Ba5Ga2As (I4/mcm); r2SCAN meta-GGA; cell volume per atom: 38.3 Å^3/atom
MgZn6Ga6 (Immm); r2SCAN meta-GGA; cell volume per atom: 16.6 Å^3/atom
KTeI3 (P1); r2SCAN+rVV10; cell volume per atom: 43.3 Å^3/atom
Al2ZnSe4 (P-42m); r2SCAN meta-GGA; cell volume per atom: 23.9 Å^3/atom [experiment: Al2ZnSe4 (I-4): volume 23.58 Å³/atom (diffraction)]
RbMnUTe5 (Pmma); r2SCAN+rVV10; cell volume per atom: 32.4 Å^3/atom
C22H24Cl4Cu2N6S2 (P-1); r2SCAN+rVV10; cell volume per atom: 11.0 Å^3/atom
Eu2RbBr5 (I4/mcm); r2SCAN+rVV10; cell volume per atom: 31.3 Å^3/atom
SO2ClF (Pca21); r2SCAN+rVV10; cell volume per atom: 17.5 Å^3/atom
K3Li(SeO4)2 (P-3m1); r2SCAN meta-GGA; cell volume per atom: 14.9 Å^3/atom
UCaLi2Cl8 (P-1); r2SCAN+U; cell volume per atom: 27.8 Å^3/atom
CuK3F6 (P21/c); r2SCAN meta-GGA; cell volume per atom: 16.0 Å^3/atom
BiScP2O8 (P-3m1); r2SCAN meta-GGA; cell volume per atom: 13.0 Å^3/atom
InSr (Cmcm); r2SCAN meta-GGA; cell volume per atom: 35.4 Å^3/atom
CuNiTi4 (P4/mmm); r2SCAN meta-GGA; cell volume per atom: 14.8 Å^3/atom
IrZrLa (P4/nmm); r2SCAN meta-GGA; cell volume per atom: 24.9 Å^3/atom
La2MnN3 (P1); r2SCAN meta-GGA; cell volume per atom: 15.3 Å^3/atom
AgPd5Sb (P4/mmm); r2SCAN meta-GGA; cell volume per atom: 17.0 Å^3/atom
CsNpNbO6 (Imma); r2SCAN+U; cell volume per atom: 17.2 Å^3/atom
Sn5SrTe7 (Cmcm); r2SCAN+rVV10; cell volume per atom: 32.5 Å^3/atom
Ba2In5Sn3 (Ibam); r2SCAN meta-GGA; cell volume per atom: 31.4 Å^3/atom
OsB2 (P63/mmc); r2SCAN meta-GGA; cell volume per atom: 9.0 Å^3/atom [experiment: OsB2 (Pmmn): volume 9.14 Å³/atom (diffraction)]
Ba5Yb8Zn4O21 (I4/m); r2SCAN meta-GGA; cell volume per atom: 13.8 Å^3/atom [experiment: volume 13.84 Å³/atom (diffraction)]
Sn3Pt4LaBa2 (P-4m2); r2SCAN meta-GGA; cell volume per atom: 25.6 Å^3/atom
BaAg3Au2 (P6/mmm); r2SCAN meta-GGA; cell volume per atom: 22.5 Å^3/atom